DFT results

Calculations on SrYGaTe4 in #140 with DFT-r2SCAN yield a cell volume per atom of 32.2 A^3/atom. Calculations on CuSi2N3 in #44 with DFT-r2SCAN yield a formation energy of -0.85 eV per atom. Calculations on Al2CO in Pbca (no spin) with r2SCAN+rVV10 yield a cell volume per atom of 12.0 A^3/atom. Calculations on MoS in Pm (no spin) with r2SCAN+rVV10 yield a mass density of 6.21 g cm⁻³, a cohesive energy (E_coh) of 5.21 eV per atom and a DOS(EF) of 0.145 per eV per atom. With DFT-r2SCAN, we obtain for NaZnAl2N3 in #194 a cell volume per atom of 11.4 A^3/atom. With SCAN, we obtain for K2NaZrSeBrF4 in #107 a total magnetic moment per atom of 0.00 μB/atom. With r2SCAN+rVV10, we obtain for Pb2BiInTeSe3 in Pmmm a calculated band-gap energy of 0.00 eV. With DFT-r2SCAN, we obtain for Mn2IrAl in Cmcm a total magnetic moment per atom of 0.00 μB/atom. With DFT-r2SCAN, we obtain for Y2TiAl in Fm-3m a mass density of 4.23 g cm⁻³, an energy above the convex hull of competing phases of 118 meV per atom, a cohesive energy (E_coh) of 4.28 eV per atom and a DOS(EF) of 0.59 per eV per atom. With r2SCAN+U, we obtain for CuMnRh2O5 in #187 a cell volume per atom of 11.2 A^3/atom. Calculations on Au2RuSe3 in #2 with r2SCAN+rVV10 yield a mass density of 10.35 g cm⁻³, an energy above the convex hull of competing phases of 82 meV per atom, a cohesive energy (E_coh) of 3.96 eV per atom and a DOS(EF) of 0.18 per eV per atom. Experimentally, CuO (C2/c) has a volume of 10.13 Å³/atom (diffraction). With r2SCAN+U, we obtain for cupric oxide in #142 a cell volume per atom of 9.7 A^3/atom. With DFT-r2SCAN, we obtain for WGaSi in #153 a total magnetic moment per atom of 0.00 μB/atom. Calculations on Ag2SiO5 in #1 with DFT-r2SCAN yield a mass density of 4.20 g cm⁻³, an energy above the convex hull of competing phases of 52 meV per atom, a cohesive energy (E_coh) of 4.24 eV per atom and a DOS(EF) of 0.12 per eV per atom. With DFT-r2SCAN, we obtain for Mo7S8 in #2 a shear modulus μ of 34 GPa and an E-modulus of 90 GPa. Measurements on Mg2SiO4 (Pnma) find a volume of 10.36 Å³/atom (295 K, diffraction). Calculations on α-magnesium orthosilicate with DFT-HSE06 yield a cell volume per atom of 10.3 A^3/atom.